Calculated properties

| crystal | symmetry | method | bulk modulus B0 [GPa] | experiment |
|---|---|---|---|---|
| vanadium oxide (VO₂) | P4/mnc | r2SCAN+U | 165 | VO2 (monoclinic M1, P21/c): bulk modulus 194 GPa (single crystal, 300 K, single-crystal XRD equation of state) |
| ordered Zr₀.₅Ti₀.₅O₂ | Cmcm | r2SCAN | 73 | Zr0.5Ti0.5O2 (columbite-type (alpha-PbO2), disordered cations, Pbcn): bulk modulus 144 GPa (ceramic, 300 K, high-pressure x-ray diffraction) |
| potassium silver molybdenum sulfide (K₈Ag₂MoS₈) | Cc | r2SCAN | 14 | - |
| intermetallic Ti₄Nb₃Sn | Im-3m | r2SCAN | 127 | - |